Relaxed structures from a DFT study of Mn on In's site in ZnInGaO4 (R3m)

They can include metastable forms and reference structures, such as a clean host or a free molecule. Learned potentials proposed many of the starting structures, and made any amorphous part.

A periodic cell (Ga9In8MnO36Zn9, charge -2), relaxed in HSE06 with forces of up to 0.15 eV/Å left:
63
Lattice="-4.966 -8.6013 0 4.966 -8.6013 0 -1.6553 -4.7785 8.5883" pbc="T T T"
Zn 4.962 -8.601 0
O 0.02 -15.266 0.533
O -1.643 -12.419 0.54
O -3.295 -9.567 0.543
O 0.001 -9.573 0.54
O 3.296 -9.59 0.534
O -1.677 -6.684 0.544
O -0.016 -3.806 0.543
O 1.662 -12.435 0.575
O 1.662 -6.693 0.551
O -0.002 -17.2 2.387
Ga 0.003 -15.308 2.534
O -1.641 -14.338 2.511
Ga -1.649 -12.421 2.517
Ga 1.656 -12.427 2.532
O -3.311 -11.46 2.513
O 0.003 -11.47 2.509
O 3.307 -11.456 2.548
Ga 0.001 -9.564 2.518
Ga 3.326 -9.552 2.539
Ga -3.326 -9.546 2.538
O -1.66 -8.605 2.51
O 1.663 -8.609 2.511
Ga -1.665 -6.687 2.519
Ga 1.657 -6.689 2.522
O -0.004 -5.728 2.473
Ga -0.007 -3.812 2.519
O 1.641 -14.342 2.552
O -1.543 -18.093 4.491
O -0.016 -15.44 4.486
O -3.322 -15.284 4.468
O -4.966 -12.429 4.474
O -1.658 -12.422 4.468
O 1.659 -12.427 4.483
O 0.001 -9.556 4.47
O -3.415 -9.489 4.483
O -1.648 -6.688 4.474
Mn -0.002 -17.189 5.532
In -1.64 -14.363 5.53
In 1.634 -14.376 5.533
In 0.003 -11.469 5.549
In -3.326 -11.429 5.526
In 3.33 -11.433 5.529
In -1.691 -8.606 5.528
In 1.696 -8.602 5.532
In -0.006 -5.728 5.566
O -1.523 -16.314 6.543
O -4.968 -10.385 6.526
O -3.44 -7.74 6.543
O -3.303 -13.369 6.59
O 0 -13.391 6.588
O -1.659 -10.51 6.597
O 1.669 -10.509 6.59
O 0.001 -7.656 6.59
O -1.667 -4.768 6.6
Zn -0.003 -19.089 8.494
Zn -1.625 -16.265 8.517
Zn 1.626 -16.261 8.507
Zn -3.312 -13.38 8.562
Zn 0.005 -13.389 8.562
Zn -1.661 -10.51 8.576
Zn 1.667 -10.514 8.563
Zn 0 -7.645 8.561

A periodic cell (Ga9In8MnO36Zn9, charge +2, net moment 2 μB), relaxed in HSE06 with forces of up to 0.13 eV/Å left:
63
Lattice="-4.966 -8.6013 0 4.966 -8.6013 0 -1.6553 -4.7785 8.5883" pbc="T T T"
Zn -0.01 -17.201 0.119
O 0.029 -15.247 0.503
O 3.287 -9.606 0.501
O -1.642 -12.414 0.557
O 1.669 -12.433 0.61
O -3.278 -9.575 0.552
O -0.003 -9.574 0.558
O -1.672 -6.676 0.569
O 1.655 -6.691 0.556
O -0.019 -3.816 0.568
O -0.015 -17.193 2.231
Ga 0.006 -15.277 2.51
O -1.628 -14.345 2.535
Ga -1.642 -12.422 2.525
O 0.014 -11.476 2.544
Ga -3.3 -9.563 2.516
Ga 0.005 -9.569 2.525
Ga 3.303 -9.568 2.512
O 1.678 -8.619 2.537
Ga -1.661 -6.682 2.543
Ga 1.664 -6.695 2.53
Ga -0.009 -3.821 2.543
O 1.637 -14.347 2.589
Ga 1.662 -12.427 2.564
O -3.314 -11.46 2.572
O 3.313 -11.446 2.587
O -1.664 -8.601 2.573
O 0.003 -5.735 2.553
O -1.435 -18.026 4.485
O -0.003 -15.548 4.485
O -3.289 -15.303 4.502
O -4.993 -12.424 4.545
O -1.657 -12.432 4.481
O 1.692 -12.444 4.529
O 0.006 -9.551 4.481
O -3.527 -9.433 4.479
O -1.668 -6.666 4.544
Mn -0.003 -17.2 5.521
In -1.643 -14.363 5.521
In 0.001 -11.468 5.523
In -3.322 -11.449 5.515
In 3.329 -11.422 5.549
In -1.678 -8.6 5.515
In 1.686 -8.598 5.522
In 1.625 -14.374 5.55
In 0.016 -5.742 5.587
O -1.447 -16.366 6.528
O -4.956 -10.269 6.517
O -3.516 -7.775 6.517
O -3.294 -13.371 6.593
O -0.008 -13.416 6.558
O -1.689 -10.492 6.56
O 1.683 -10.487 6.56
O 0.003 -7.663 6.594
O -1.671 -4.77 6.733
Zn -4.936 -10.461 8.525
Zn -3.339 -7.697 8.526
Zn -1.616 -16.268 8.56
Zn -3.291 -13.364 8.565
Zn -0.024 -13.378 8.551
Zn -1.664 -10.508 8.568
Zn 1.64 -10.493 8.551
Zn -0.004 -7.67 8.565

A periodic cell (Ga9In8MnO36Zn9, charge -2, net moment 4 μB), relaxed in HSE06 with forces of up to 0.20 eV/Å left:
63
Lattice="-4.966 -8.6013 0 4.966 -8.6013 0 -1.6553 -4.7785 8.5883" pbc="T T T"
Zn -0.002 -17.202 0.011
O -1.659 -6.687 0.549
O 0.005 -15.283 0.567
O -1.65 -12.426 0.56
O 1.654 -12.427 0.559
O -3.303 -9.564 0.562
O 0.001 -9.563 0.558
O 3.303 -9.565 0.57
O 1.659 -6.69 0.551
O 0.001 -3.822 0.551
O 0.004 -17.205 2.475
O -1.658 -14.337 2.499
O 1.665 -14.337 2.512
Ga -1.653 -12.426 2.531
Ga 1.66 -12.428 2.527
O -3.31 -11.478 2.495
O 0.003 -11.469 2.513
O 3.317 -11.479 2.504
Ga 0.001 -9.557 2.531
O -1.647 -8.594 2.489
O 1.651 -8.595 2.493
Ga -1.652 -6.687 2.523
Ga 1.655 -6.688 2.525
O 0.002 -5.734 2.481
Ga 0.002 -3.826 2.522
Ga 0.005 -15.292 2.558
Ga -3.305 -9.56 2.553
Ga 3.311 -9.562 2.554
O -1.688 -18.175 4.468
O -3.319 -15.284 4.467
O 0.001 -15.267 4.476
O -4.962 -12.438 4.469
O -1.652 -12.429 4.477
O 1.657 -12.427 4.477
O -3.274 -9.574 4.467
O 0.002 -9.555 4.476
O -1.639 -6.685 4.468
In -1.649 -14.35 5.548
In 1.654 -14.349 5.548
In -3.315 -11.455 5.542
In 0.001 -11.468 5.544
In 3.319 -11.458 5.544
In -1.667 -8.6 5.547
In 1.67 -8.598 5.545
Mn 0.002 -17.203 5.572
In 0.001 -5.735 5.565
O -1.691 -16.227 6.603
O -3.309 -13.374 6.603
O 0 -13.374 6.608
O -4.965 -10.54 6.594
O -1.65 -10.515 6.606
O 1.651 -10.513 6.607
O -3.273 -7.625 6.603
O 0.002 -7.649 6.604
O -1.654 -4.774 6.614
Zn -1.652 -16.25 8.547
Zn -4.972 -10.512 8.542
Zn -3.314 -7.644 8.549
Zn -3.302 -19.116 8.577
Zn -3.311 -13.382 8.575
Zn 0.003 -13.385 8.579
Zn -1.656 -10.513 8.575
Zn 0.004 -7.646 8.574

A periodic cell (Ga9In8MnO36Zn9, charge +1, net moment 3 μB), relaxed in DD-RSH-CAM with forces of up to 0.15 eV/Å left:
63
Lattice="-4.966 -8.6013 0 4.966 -8.6013 0 -1.6553 -4.7785 8.5883" pbc="T T T"
Zn 0 -17.193 0.001
O 0.022 -15.243 0.526
O -3.286 -9.562 0.545
O 3.288 -9.587 0.527
O -1.65 -12.415 0.559
O 1.675 -12.427 0.612
O 0.002 -9.553 0.559
O -1.681 -6.673 0.572
O 1.661 -6.685 0.565
O -0.019 -3.797 0.573
O -0.002 -17.19 2.357
Ga 0.006 -15.306 2.499
Ga -1.645 -12.412 2.519
Ga 1.656 -12.415 2.547
O 0.004 -11.46 2.508
Ga 0.003 -9.556 2.519
Ga -3.331 -9.536 2.5
Ga 3.336 -9.539 2.499
Ga -1.666 -6.683 2.535
Ga 1.667 -6.687 2.531
O 0.003 -5.726 2.529
Ga -0.003 -3.802 2.536
O -1.629 -14.339 2.556
O 1.635 -14.342 2.606
O -3.307 -11.442 2.566
O 3.314 -11.432 2.606
O -1.669 -8.603 2.564
O 1.68 -8.608 2.557
O -1.46 -18.026 4.512
O -0.008 -15.511 4.512
O -3.293 -15.29 4.502
O -4.962 -12.404 4.51
O -1.651 -12.414 4.473
O 1.656 -12.414 4.487
O 0.001 -9.552 4.472
O -3.5 -9.437 4.502
O -1.662 -6.688 4.508
Mn -0.002 -17.19 5.526
In -1.637 -14.345 5.513
In 1.641 -14.347 5.513
In 0 -11.458 5.531
In -3.313 -11.434 5.507
In 3.32 -11.434 5.513
In -1.676 -8.598 5.506
In 1.68 -8.596 5.512
In 0 -5.727 5.574
O -1.458 -16.351 6.528
O -0.002 -13.398 6.547
O 1.678 -10.484 6.547
O -4.959 -10.272 6.51
O -3.506 -7.756 6.511
O -3.294 -13.359 6.574
O -1.68 -10.486 6.562
O 0 -7.656 6.577
O -1.667 -4.759 6.583
Zn 0.004 -19.064 8.529
Zn 1.623 -16.261 8.531
Zn -1.619 -16.26 8.577
Zn -3.306 -13.368 8.564
Zn 0 -13.381 8.552
Zn -1.665 -10.498 8.585
Zn 1.664 -10.499 8.553
Zn 0 -7.641 8.565

A periodic cell (Ga9In8MnO36Zn9, net moment 4 μB), relaxed in DD-RSH-CAM with forces of up to 0.13 eV/Å left:
63
Lattice="-4.966 -8.6013 0 4.966 -8.6013 0 -1.6553 -4.7785 8.5883" pbc="T T T"
Zn -4.951 -8.61 0.011
O 3.309 -9.591 0.549
O 0.026 -15.273 0.551
O -1.658 -12.446 0.576
O 1.655 -12.423 0.601
O -3.275 -9.576 0.558
O 0.019 -9.543 0.579
O -1.684 -6.666 0.564
O 1.661 -6.694 0.574
O -0.039 -3.81 0.563
O 0.026 -17.217 2.412
Ga 0.009 -15.322 2.537
O -1.632 -14.362 2.54
Ga -1.648 -12.444 2.531
Ga 1.65 -12.42 2.541
O -3.309 -11.497 2.499
O -0.005 -11.465 2.52
Ga -3.283 -9.573 2.518
Ga 0.023 -9.553 2.533
Ga 3.345 -9.547 2.536
O -1.628 -8.588 2.505
O 1.694 -8.609 2.546
Ga -1.663 -6.683 2.528
Ga 1.662 -6.694 2.54
O -0.003 -5.732 2.501
Ga -0.01 -3.818 2.528
O 1.638 -14.343 2.588
O 3.308 -11.445 2.593
O -3.276 -9.579 4.43
O -1.504 -18.046 4.523
O -0.023 -15.466 4.517
O -3.333 -15.279 4.486
O -4.969 -12.418 4.491
O -1.645 -12.445 4.478
O 1.658 -12.424 4.485
O 0.027 -9.556 4.48
O -1.664 -6.691 4.492
Mn -0.009 -17.199 5.53
In 1.631 -14.364 5.517
In 0.005 -11.473 5.538
In -3.307 -11.446 5.514
In 3.328 -11.435 5.519
In -1.675 -8.616 5.51
In -1.66 -14.357 5.556
In 1.674 -8.583 5.559
In -0.012 -5.727 5.573
O -4.949 -10.336 6.52
O -3.468 -7.752 6.514
O -1.696 -16.22 6.618
O 0.006 -13.398 6.573
O -3.321 -13.347 6.592
O -1.648 -10.515 6.585
O 1.675 -10.507 6.571
O -0.036 -7.652 6.591
O -1.675 -4.768 6.59
Zn -0.005 -19.076 8.521
Zn 1.618 -16.263 8.517
Zn -1.663 -16.242 8.583
Zn -3.297 -13.368 8.583
Zn 0.017 -13.388 8.569
Zn -1.662 -10.51 8.585
Zn 1.67 -10.523 8.571
Zn -0.006 -7.663 8.584

A periodic cell (Ga9In8MnO36Zn9, charge -1, net moment 5 μB), relaxed in DD-RSH-CAM:
63
Lattice="-4.966 -8.6013 0 4.966 -8.6013 0 -1.6553 -4.7785 8.5883" pbc="T T T"
Zn -0.001 -17.202 0.012
O 0 -15.287 0.581
O -1.652 -12.424 0.573
O 1.653 -12.423 0.568
O -3.304 -9.561 0.575
O 0.001 -9.561 0.572
O 3.306 -9.56 0.582
O -1.654 -6.692 0.562
O 1.657 -6.69 0.564
O 0.003 -3.824 0.563
O 0.006 -17.206 2.494
O -1.66 -14.335 2.498
O 1.67 -14.335 2.503
Ga -1.653 -12.426 2.535
Ga 1.662 -12.428 2.528
O -3.309 -11.48 2.498
O 0.004 -11.47 2.519
O 3.318 -11.481 2.502
Ga 0.003 -9.557 2.534
O -1.644 -8.596 2.496
O 1.652 -8.596 2.496
Ga -1.65 -6.689 2.524
Ga 1.655 -6.689 2.526
O 0.003 -5.736 2.486
Ga 0.002 -3.827 2.523
Ga 0.006 -15.29 2.556
Ga -3.305 -9.56 2.554
Ga 3.313 -9.562 2.555
O -1.698 -18.185 4.461
O -3.321 -15.285 4.462
O 0.002 -15.242 4.463
O -4.963 -12.44 4.464
O -1.654 -12.427 4.478
O 1.659 -12.427 4.478
O -3.261 -9.585 4.462
O 0.002 -9.556 4.477
O -1.64 -6.684 4.464
In -1.648 -14.352 5.538
In 1.652 -14.351 5.541
In -3.321 -11.454 5.539
In 0.003 -11.469 5.538
In 3.322 -11.456 5.54
In -1.672 -8.598 5.54
In 1.674 -8.599 5.537
In -0.001 -5.733 5.546
Mn 0.001 -17.203 5.552
O -1.706 -16.217 6.597
O -3.311 -13.379 6.589
O -0.001 -13.37 6.599
O -4.967 -10.564 6.597
O -1.647 -10.516 6.595
O 1.647 -10.515 6.599
O -3.263 -7.617 6.598
O 0.001 -7.644 6.589
O -1.655 -4.776 6.598
Zn -3.305 -19.115 8.585
Zn -1.656 -16.247 8.552
Zn -3.31 -13.383 8.577
Zn 0.003 -13.384 8.585
Zn -4.97 -10.514 8.555
Zn -1.655 -10.513 8.577
Zn -3.311 -7.642 8.557
Zn 0.003 -7.645 8.576

A periodic cell (Ga9In8MnO36Zn9, charge +2), relaxed in DD-RSH-CAM with forces of up to 0.11 eV/Å left:
63
Lattice="-4.966 -8.6013 0 4.966 -8.6013 0 -1.6553 -4.7785 8.5883" pbc="T T T"
Zn 0.025 -11.471 0.004
Zn 1.644 -14.309 0.117
Zn 3.288 -11.459 0.085
O 0.007 -15.268 0.532
O -1.66 -12.425 0.542
O -3.286 -9.562 0.537
O 3.3 -9.566 0.532
O 0.005 -9.539 0.544
O 1.68 -12.428 0.611
O -1.67 -6.674 0.571
O 1.645 -6.675 0.561
O -0.016 -3.802 0.569
O 0.014 -17.204 2.392
Ga -0.009 -15.331 2.527
O -1.633 -14.35 2.547
Ga -1.637 -12.424 2.492
Ga 1.64 -12.408 2.535
O 0.001 -11.458 2.457
Ga 0.016 -9.557 2.496
Ga -3.329 -9.537 2.507
Ga 3.346 -9.518 2.524
Ga -1.661 -6.69 2.541
Ga 1.663 -6.684 2.53
Ga 0.004 -3.8 2.536
O 1.63 -14.351 2.576
O -3.302 -11.445 2.584
O 3.317 -11.427 2.589
O -1.664 -8.605 2.582
O 1.687 -8.6 2.55
O -0.009 -5.716 2.573
O -1.603 -12.434 4.446
O -1.459 -18.022 4.531
O -0.015 -15.52 4.527
O -3.293 -15.291 4.513
O -4.964 -12.354 4.535
O 1.629 -12.411 4.451
O 0.037 -9.581 4.451
O -1.7 -6.706 4.531
O -3.477 -9.451 4.562
In 1.619 -14.317 5.444
In -3.242 -11.474 5.408
In 3.271 -11.443 5.424
In -1.618 -8.636 5.421
In -1.624 -14.363 5.494
In 0.007 -11.463 5.545
In 1.702 -8.599 5.493
In -0.002 -5.722 5.573
Mn 0.037 -17.211 5.696
O -0.046 -18.654 6.532
O 1.283 -16.392 6.52
O 0.01 -13.404 6.537
O -3.283 -13.341 6.549
O -1.692 -10.484 6.54
O 1.695 -10.496 6.534
O -1.684 -4.751 6.544
O -1.41 -16.37 6.559
O -0.008 -7.672 6.551
Zn -3.305 -13.37 8.549
Zn 0.004 -13.37 8.549
Zn 1.657 -10.51 8.548
Zn 0.002 -7.641 8.549
Zn -1.663 -10.499 8.562
Zn -1.65 -4.774 8.555

A periodic cell (Ga9In8MnO36Zn9, charge +2, net moment 2 μB), relaxed in DD-RSH-CAM:
63
Lattice="-4.966 -8.6013 0 4.966 -8.6013 0 -1.6553 -4.7785 8.5883" pbc="T T T"
Zn 0.033 -11.46 0.008
Zn 1.679 -14.308 0.197
O 0.009 -15.278 0.516
O -1.65 -12.423 0.537
O -3.292 -9.567 0.537
O 3.302 -9.576 0.53
O 1.676 -12.395 0.62
O -0.006 -9.539 0.562
O -1.64 -6.694 0.597
O 1.654 -6.679 0.563
O -0.019 -3.802 0.57
O 0.006 -17.206 2.402
Ga -0.005 -15.327 2.488
O -1.625 -14.356 2.53
O 1.634 -14.353 2.517
Ga -1.627 -12.433 2.479
Ga 1.644 -12.405 2.542
O -0.002 -11.453 2.486
Ga -0.004 -9.555 2.523
Ga -3.335 -9.548 2.481
Ga 3.339 -9.537 2.496
Ga 1.667 -6.688 2.529
Ga -0.001 -3.804 2.519
O -3.294 -11.45 2.601
O 3.314 -11.432 2.625
O -1.688 -8.618 2.598
O 1.682 -8.611 2.562
Ga -1.649 -6.697 2.566
O 0.007 -5.716 2.568
O -1.589 -12.46 4.434
O -1.454 -18.037 4.547
O 0.003 -15.497 4.505
O -3.285 -15.29 4.505
O 1.617 -12.453 4.459
O -4.959 -12.365 4.526
O -0.001 -9.567 4.48
O -1.679 -6.688 4.514
O -3.541 -9.48 4.577
In -3.22 -11.509 5.353
In 3.26 -11.476 5.391
Mn -0.011 -17.094 5.513
In -1.639 -14.345 5.527
In 0.004 -11.464 5.538
In -1.685 -8.606 5.501
In 1.673 -8.596 5.496
In 1.647 -14.34 5.552
In 0.003 -5.729 5.557
O -1.452 -16.315 6.524
O -1.719 -10.511 6.537
O 1.713 -10.502 6.523
O -3.518 -7.721 6.507
O -0.002 -13.391 6.557
O -3.296 -13.337 6.551
O -0.01 -7.66 6.563
O -1.658 -4.739 6.553
O -0.043 -18.669 6.654
Zn 1.627 -16.249 8.544
Zn -3.306 -13.368 8.546
Zn 1.66 -10.514 8.541
Zn 0 -7.647 8.545
Zn -0.003 -13.376 8.565
Zn -1.661 -10.506 8.568
Zn -1.653 -4.78 8.552

A periodic cell (Ga9In8MnO36Zn9, charge -2), relaxed in DD-RSH-CAM with forces of up to 0.14 eV/Å left:
63
Lattice="-4.966 -8.6013 0 4.966 -8.6013 0 -1.6553 -4.7785 8.5883" pbc="T T T"
Zn 4.963 -8.601 -0.001
O 0.018 -15.266 0.538
O -3.296 -9.566 0.547
O 0.002 -9.574 0.549
O 3.298 -9.591 0.537
O -1.644 -12.419 0.55
O 1.665 -12.433 0.586
O -1.676 -6.686 0.554
O 1.661 -6.696 0.56
O -0.018 -3.806 0.554
O -0.005 -17.197 2.386
Ga 0.003 -15.306 2.53
O -1.641 -14.338 2.517
Ga -1.65 -12.42 2.521
Ga 1.656 -12.423 2.538
O -3.311 -11.455 2.516
O 0.002 -11.47 2.509
Ga 0.001 -9.565 2.52
Ga -3.33 -9.544 2.527
Ga 3.33 -9.549 2.531
O -1.663 -8.608 2.515
O 1.668 -8.614 2.518
Ga -1.667 -6.689 2.524
Ga 1.661 -6.693 2.528
O -0.003 -5.731 2.487
Ga -0.007 -3.811 2.525
O 1.641 -14.339 2.554
O 3.307 -11.449 2.555
O -1.511 -18.069 4.496
O -0.007 -15.444 4.489
O -3.311 -15.294 4.48
O -4.963 -12.424 4.483
O -1.664 -12.422 4.473
O 1.659 -12.423 4.487
O -0.002 -9.551 4.472
O -3.447 -9.476 4.483
O -1.653 -6.696 4.483
Mn 0.001 -17.202 5.518
In -1.63 -14.369 5.52
In 1.632 -14.37 5.519
In 0 -11.469 5.539
In -3.33 -11.428 5.526
In 3.33 -11.433 5.529
In -1.699 -8.608 5.521
In 1.697 -8.608 5.524
In -0.006 -5.731 5.564
O -1.495 -16.34 6.524
O -4.967 -10.358 6.523
O -3.469 -7.74 6.515
O -3.293 -13.374 6.574
O -0.002 -13.396 6.57
O -1.667 -10.504 6.58
O 1.667 -10.502 6.572
O 0 -7.664 6.574
O -1.672 -4.774 6.584
Zn -0.002 -19.088 8.512
Zn -1.625 -16.268 8.528
Zn 1.627 -16.263 8.51
Zn -3.309 -13.382 8.563
Zn 0.004 -13.391 8.562
Zn -1.661 -10.51 8.582
Zn 1.664 -10.512 8.563
Zn 0 -7.646 8.563

A periodic cell (Ga9In8MnO36Zn9, charge -2, net moment 6 μB), relaxed in DD-RSH-CAM with forces of up to 0.11 eV/Å left:
63
Lattice="-4.966 -8.6013 0 4.966 -8.6013 0 -1.6553 -4.7785 8.5883" pbc="T T T"
Zn -0.004 -17.202 0.011
O -1.656 -6.692 0.549
O -0.001 -3.823 0.549
O 0 -15.279 0.568
O -1.655 -12.425 0.56
O 1.655 -12.425 0.557
O -3.3 -9.564 0.558
O 0.001 -9.559 0.56
O 3.299 -9.566 0.567
O 1.656 -6.692 0.551
O 0.001 -17.203 2.459
Ga 0.002 -15.285 2.544
O -1.665 -14.334 2.49
O 1.667 -14.336 2.499
Ga -1.657 -12.426 2.523
Ga 1.66 -12.427 2.518
O -3.314 -11.479 2.486
O 0.001 -11.469 2.502
O 3.316 -11.477 2.501
Ga -3.304 -9.561 2.539
Ga 0.001 -9.556 2.523
Ga 3.307 -9.562 2.545
O -1.648 -8.594 2.486
O 1.65 -8.595 2.491
Ga -1.652 -6.688 2.511
Ga 1.652 -6.689 2.516
O 0.001 -5.735 2.469
Ga -0.001 -3.827 2.511
O -3.277 -9.577 4.448
O -1.683 -18.173 4.456
O -3.322 -15.286 4.454
O -0.002 -15.257 4.454
O -4.964 -12.44 4.454
O -1.658 -12.426 4.467
O 1.659 -12.426 4.467
O 0 -9.555 4.466
O -1.641 -6.685 4.454
Mn -0.001 -17.201 5.549
In -1.647 -14.355 5.529
In 1.649 -14.353 5.529
In -3.323 -11.451 5.527
In 0.001 -11.469 5.532
In 3.323 -11.454 5.531
In -1.677 -8.6 5.527
In 1.676 -8.599 5.53
In -0.003 -5.733 5.549
O -1.699 -16.222 6.592
O -3.306 -13.377 6.576
O -0.002 -13.375 6.588
O -4.966 -10.562 6.587
O -1.652 -10.514 6.584
O 1.65 -10.513 6.588
O -0.001 -7.651 6.576
O -3.273 -7.623 6.584
O -1.661 -4.776 6.592
Zn -1.657 -16.247 8.545
Zn -4.971 -10.515 8.539
Zn -3.313 -7.641 8.537
Zn -3.31 -13.383 8.56
Zn 0.002 -13.385 8.57
Zn -1.656 -10.514 8.567
Zn 1.659 -10.513 8.571
Zn 0.001 -7.646 8.56

A periodic cell (Ga9In8MnO36Zn9, charge +2, net moment 2 μB), relaxed in DD-RSH-CAM:
63
Lattice="-4.966 -8.6013 0 4.966 -8.6013 0 -1.6553 -4.7785 8.5883" pbc="T T T"
Zn -0.009 -5.729 0.002
O 0.018 -15.31 0.583
O -1.645 -12.42 0.557
O 1.666 -12.43 0.608
O 0.002 -9.569 0.557
O 3.337 -9.563 0.583
O -3.349 -9.535 0.618
O -1.681 -6.68 0.582
O 1.663 -6.695 0.573
O -0.021 -3.806 0.582
O -0.006 -17.199 2.477
Ga 0.005 -15.206 2.515
O -1.642 -14.327 2.547
Ga -1.641 -12.42 2.529
O 0.002 -11.469 2.522
Ga -3.233 -9.602 2.538
Ga 0.004 -9.571 2.529
Ga 3.24 -9.603 2.516
O 1.655 -8.616 2.548
Ga -1.655 -6.69 2.541
Ga 1.659 -6.691 2.536
O 0.003 -5.736 2.543
Ga 0.001 -3.822 2.541
O 1.65 -14.33 2.59
Ga 1.65 -12.42 2.553
O -3.293 -11.473 2.555
O 3.303 -11.466 2.589
O -1.642 -8.613 2.554
O -1.445 -18.031 4.472
O -0.005 -15.538 4.471
O -3.283 -15.307 4.501
O -4.955 -12.401 4.506
O -1.651 -12.43 4.489
O 1.651 -12.422 4.494
O 0.007 -9.558 4.489
O -3.509 -9.442 4.477
O -1.669 -6.711 4.506
Mn -0.002 -17.201 5.528
In -1.647 -14.353 5.53
In 1.643 -14.358 5.501
In -3.312 -11.455 5.529
In -0.002 -11.467 5.532
In 3.325 -11.445 5.501
In -1.667 -8.606 5.529
In 1.675 -8.599 5.53
In 0.009 -5.738 5.539
O -1.448 -16.365 6.512
O -4.965 -10.277 6.511
O -3.513 -7.762 6.511
O -3.311 -13.377 6.595
O 0.007 -13.427 6.554
O -1.69 -10.492 6.568
O 1.7 -10.494 6.554
O -0.001 -7.645 6.595
O -1.662 -4.773 6.554
Zn 0.008 -19.074 8.546
Zn 1.625 -16.274 8.547
Zn -1.659 -4.776 8.497
Zn -1.621 -16.267 8.573
Zn -3.311 -13.374 8.581
Zn -0.005 -13.383 8.559
Zn 1.655 -10.507 8.559
Zn -0.006 -7.648 8.58

A periodic cell (Ga9In8MnO36Zn9, charge -2, net moment 4 μB), relaxed in DD-RSH-CAM:
63
Lattice="-4.966 -8.6013 0 4.966 -8.6013 0 -1.6553 -4.7785 8.5883" pbc="T T T"
Zn -0.001 -17.202 0.01
O 0.003 -15.287 0.579
O -1.652 -12.425 0.571
O 1.654 -12.426 0.565
O -3.305 -9.562 0.572
O 0.001 -9.561 0.569
O 3.307 -9.561 0.581
O -1.655 -6.69 0.559
O 1.658 -6.69 0.563
O 0.003 -3.824 0.559
O 0.004 -17.205 2.49
O -1.66 -14.336 2.498
O 1.667 -14.335 2.504
Ga -1.654 -12.426 2.535
Ga 1.66 -12.427 2.529
O -3.311 -11.479 2.493
O 0.003 -11.469 2.514
O 3.316 -11.48 2.498
Ga 0.002 -9.556 2.535
O -1.646 -8.594 2.489
O 1.65 -8.594 2.495
Ga -1.652 -6.688 2.523
Ga 1.655 -6.689 2.528
O 0.002 -5.735 2.483
Ga 0.001 -3.827 2.522
Ga 0.004 -15.289 2.558
Ga -3.304 -9.561 2.553
Ga 3.31 -9.562 2.556
O -1.693 -18.18 4.463
O -3.319 -15.285 4.465
O 0.002 -15.254 4.469
O -4.963 -12.438 4.463
O -1.656 -12.428 4.478
O 1.661 -12.428 4.478
O -3.267 -9.58 4.461
O 0.001 -9.553 4.478
O -1.64 -6.685 4.464
In -1.644 -14.354 5.544
In 1.649 -14.353 5.544
In -3.321 -11.451 5.54
In 0.003 -11.47 5.541
In 3.323 -11.453 5.542
In -1.675 -8.6 5.543
In 1.677 -8.601 5.543
Mn 0.002 -17.203 5.558
In 0 -5.732 5.555
O -1.696 -16.223 6.598
O -3.306 -13.376 6.588
O 0 -13.372 6.603
O -4.966 -10.55 6.593
O -1.648 -10.517 6.596
O 1.649 -10.515 6.601
O -3.27 -7.622 6.599
O 0.002 -7.65 6.587
O -1.658 -4.774 6.597
Zn -3.304 -19.116 8.585
Zn -1.655 -16.248 8.554
Zn -3.31 -13.383 8.576
Zn 0.003 -13.384 8.587
Zn -4.97 -10.515 8.552
Zn -1.654 -10.514 8.578
Zn -3.311 -7.642 8.556
Zn 0.004 -7.646 8.574
